Calculated properties

tetragonal In₂AgAsSe₂ (I4̄m2, #119)
functional: HSE06 hybrid DFT
calculated band gap: 0.54 eV

orthorhombic Ti₄BN₂ (Cmcm, #63), dilute Sc impurity
functional: r2SCAN meta-GGA
heat of solution of scandium on the titanium sublattice: -0.29 eV
enthalpy of solution of Sc substituting for Ti at the solubility limit: 0.44 eV
relaxation volume of Sc on the Ti site: 4.0 Å3

Mg7BeGa16Te16Se16 (C2)
functional: HSEsol
net magnetization: 0.00 μB/atom

monoclinic Li₅GeAs₃ (C2/m, #12), without spin polarization
functional: r2SCAN meta-GGA
atomic volume: 18.4 Å3/atom

trigonal ZnMg₂O₃ (P3̄m1, #164)
functional: DD-RSH-CAM with spin-orbit coupling
calculated band gap: 6.70 eV

rhombohedral CuAg₄Br₅ (R3m, #160)
functional: HSE06 hybrid DFT
calculated Eg (direct): 1.96 eV
calculated band gap including spin-orbit coupling: 1.91 eV

monoclinic Y₄N₃ (C2/m, #12), (311̄) surface plane
functional: r2SCAN meta-GGA
electron work function: 2.36 eV

orthorhombic CuPt₃Sr₄ (Pmm2, #25)
functional: r2SCAN+rVV10
equilibrium crystal shape (ECS) elongation: 1
Wulff shape flatness: 1.35
fractional area of the dominant set of symmetry-equivalent faces on the Wulff polyhedron: 48 %
average surface energy of the equilibrium crystal shape: 0.764 J/m^2
formation energy of a 5 nm nanoparticle: -0.503 eV/atom
sphericity of the equilibrium crystal shape: 0.88

tetragonal Mn₂YGeSi (I4mm, #107)
functional: r2SCAN meta-GGA
B0: 91 GPa

α-quartz germania (P3₂21, #154)
functional: DD-r2SCANH with spin-orbit coupling
calculated band gap: 7.51 eV
expt.: band gap = 6.6 eV (hexagonal, quartz type)

Zn2SiS4 (I-4)
functional: DD-RSH-CAM with spin-orbit coupling
calculated lowest direct band-to-band transition energy minus band gap in DD-RSH-CAM: 0.10 eV

orthorhombic ScTe₂ (Pnma, #62)
functional: r2SCAN+rVV10
B0: 40 GPa

CaCu5-type lanthanum pentanickel
functional: r2SCAN meta-GGA
equilibrium crystal shape (ECS) elongation: 1.09
Wulff shape flatness: 1
fractional area of the dominant set of symmetry-equivalent faces on the Wulff polyhedron: 33 %
average surface energy of the equilibrium crystal shape: 1.87 J/m^2
formation energy of a 5 nm nanoparticle: -0.034 eV/atom
sphericity of the equilibrium crystal shape: 0.97

rhombohedral Ti₃Y₅N₈ (R3̄m, #166)
functional: r2SCAN meta-GGA
calculated band gap: 0.00 eV

SrPd2Ga2 (P4/nmm), (113) surface
functional: r2SCAN meta-GGA
specific surface energy: 1.00 J/m^2

Ti2CN (R-3m)
functional: r2SCAN meta-GGA
formation enthalpy: -1.50 eV/atom

triclinic PdCu₈Ag₁₆P₇Se₃₂ (P1, #1)
functional: r2SCAN meta-GGA
B0: 43 GPa

rhombohedral Ga₄CdAs₄Se (R3m, #160)
functional: r2SCAN+rVV10
atomic volume: 23.5 Å3/atom

BaAl4S7 (Pmn21)
functional: r2SCAN meta-GGA
atomic volume: 23.0 Å3/atom
expt.: volume = 22.61 Å³/atom (293 K, diffraction)

monoclinic FeNiS₄ (P2₁/c, #14)
functional: r2SCAN meta-GGA
atomic volume: 14.2 Å3/atom

stannite-type ZnCu₂SiTe₄
functional: an optimally tuned hybrid with spin-orbit coupling
calculated band gap: 0.94 eV
expt.: band gap = 1.47 eV (tetragonal)

orthorhombic manganese niobate (Pbcn, #60), (010) surface plane
functional: r2SCAN meta-GGA
valence band maximum below the vacuum level: 5.78 eV

monoclinic Ga₄Bi₂S₉ (P2₁/m, #11), (101) surface plane
functional: HSE06, as a correction to r2SCAN+rVV10
remark: about 1.6 eV more on a face of like energy
IP (HSE06): 5.33 eV
HSE06 electron affinity of the most stable surface: 3.15 eV

LiTi3Te6 (P-3m1)
functional: r2SCAN+rVV10
equilibrium crystal shape (ECS) elongation: 1
Wulff shape flatness: 2.55
fractional area of the dominant set of symmetry-equivalent faces on the Wulff polyhedron: 54 %
average surface energy of the equilibrium crystal shape: 0.35 J/m^2
formation energy of a 5 nm nanoparticle: -0.799 eV/atom
sphericity of the equilibrium crystal shape: 0.78

cubic Pd₂₄Co₇Mn (Pm3̄m, #221)
functional: r2SCAN meta-GGA
maximum on-site magnetic moment: 4.14 Bohr magnetons
spontaneous magnetization: 0.69 T
unsigned degree of spin polarisation at EF: 70 %
energy gain of the FM state over the most stable alternative spin configuration: 27 meV per magnetic atom

triclinic W₁₂Sc₇CoO₄₈ (P1, #1)
functional: HSE06 hybrid DFT
calculated Eg (direct): 4.65 eV

triclinic CdKGeAs₂ (P1̄, #2)
functional: r2SCAN+rVV10
crystal density: 4.79 g/cc
energy above the convex hull of competing phases: -23 meV atom⁻¹
E_coh per atom: 2.88 eV/atom

rhombohedral HfMnBr₆ (R3, #146)
functional: r2SCAN+rVV10
atomic volume: 29.6 Å3/atom

trigonal IrSrTeO₆ (P312, #149), neutral oxygen monovacancy (V(O)), under oxygen-rich conditions
functional: r2SCAN meta-GGA
formation energy E_f: 2.96 eV

triclinic Bi₈La₁₀O₂₇ (P1, #1), neutral bismuth monovacancy (V(Bi))
functional: r2SCAN meta-GGA
change in net magnetic moment per vacancy: 1 Bohr magnetons

cubic CuLi (Fd3̄m, #227)
functional: r2SCAN meta-GGA
B0: 61 GPa

rhombohedral AlSc₃O₆ (R3̄, #148)
functional: r2SCAN (on a learned potential's structures, which DFT didn't relax again where its forces were small, with any size correction from that potential's own relaxations)
migration energy Em of Cu_i along the easiest route: 1.286 eV